First-principles data

[r²SCAN] half-Heusler HfPtGe [#216], +2% biaxial strain parallel to (110), zero out-of-plane strain: computed band gap = 1.13 eV
[PBE] B3P2Sb [#119]: computed band gap = 0.56 eV
[HSE06@PBE] Ga2AlN3 [#119]: computed band gap = 3.77 eV [expt.: Ga2AlN3 (alloy, P63mc): band gap 4.09 eV (film, photoluminescence peak)]
[HSE06@PBE] zinc-blende CdS [#216], -0.75% isotropic strain within the (111) plane: computed band gap = 2.02 eV [expt.: unstrained CdS (sphalerite, F-43m): band gap 2.42 eV (298 K)]
[vdW-DF2] face-centered cubic La: computed band gap = 0.00 eV [expt.: band gap 0 eV (fcc, a metal, no gap)]
[r²SCAN] ε-TaN [#189]: computed band gap = 0.00 eV [expt.: band gap 0 eV (ε, hexagonal, a metal, no gap)]
[PBEsol] PtAl [#62]: computed band gap = 0.00 eV [expt.: PtAl (cubic chiral B20 (FeSi type), P213): band gap 0 eV (metallic, no gap)]
[PBE+D3] 3C-SiC [#216], [110] axis strained uniaxially by +1% (remark: doubtful): computed band gap = 1.27 eV [expt.: unstrained SiC (zincblende, F-43m): band gap 2.42 eV (300 K, indirect)]